Compound; Space group; System; measured; Method; Result
Ta4NbC5; R-3m; -; -; DFT (PBE); "cell length a 3.168 Å; unit-cell edge length c 38.79 Å; density 12.96 g/cm3; average distance from each atom to its closest neighbor 2.236 Å; shortest center-to-vertex distance in the Ta coordination polyhedron 2.228 Å; longest Ta–neighbour distance in the first coordination sphere 2.243 Å"
half-Heusler MnPtSn; F-43m, #216; -; a = 6.25 Å (cubic half-Heusler, 300 K, powder XRD); DFT (PBEsol); "cell length a 6.119 Å; density 10.69 g/cm3; average distance from each atom to its closest neighbor 2.650 Å; shortest center-to-vertex distance in the Pt coordination polyhedron 2.650 Å; longest Pt–neighbour distance in the first coordination sphere 2.650 Å"
trigonal CaV2As2; P-3m1, #164; biaxially strained by -0.75% in the (0001) plane; -; DFT (PBE); "cell length a 3.915 Å; unit-cell edge length c 7.343 Å; density 4.973 g/cm3; average distance from each atom to its closest neighbor 2.577 Å; shortest center-to-vertex distance in the Ca coordination polyhedron 2.958 Å; longest Ca–neighbour distance in the first coordination sphere 2.958 Å"
Ba3Zr2TiO9; P4/mmm; -; -; DFT (r2SCAN); "cell length a 4.152 Å; unit-cell edge length c 12.37 Å; density 6.123 g/cm3; average distance from each atom to its closest neighbor 2.210 Å"
monoclinic Cd4CuGaO6; P2/m, #10; at 6 GPa; -; DFT (PBEsol); "cell length a 5.668 Å; length of lattice vector b 3.117 Å; unit-cell edge length c 7.805 Å; density 8.177 g/cm3; average distance from each atom to its closest neighbor 2.168 Å; shortest center-to-vertex distance in the Ga coordination polyhedron 2.022 Å"
rock-salt HfC; Fm-3m; -; a = 4.64 Å, density = 12.7 g/cm³ (ceramic, 298 K); DFT (PBEsol); "cell length a 4.605 Å; density 12.96 g/cm3; average distance from each atom to its closest neighbor 2.303 Å; min. NN distance for Hf 2.303 Å"
cubic ScNbIr6B; F-43m, #216; -; -; DFT (PBE); "cell length a 8.039 Å; density 16.65 g/cm3; average distance from each atom to its closest neighbor 2.251 Å"
orthorhombic Sn3Ge3Si2; Pmm2, #25; -1% [010] uniaxial strain; -; DFT (PBEsol); "cell length a 4.176 Å; length of lattice vector b 4.181 Å; unit-cell edge length c 11.98 Å; density 5.003 g/cm3; average distance from each atom to its closest neighbor 2.533 Å; shortest center-to-vertex distance in the Si coordination polyhedron 2.465 Å"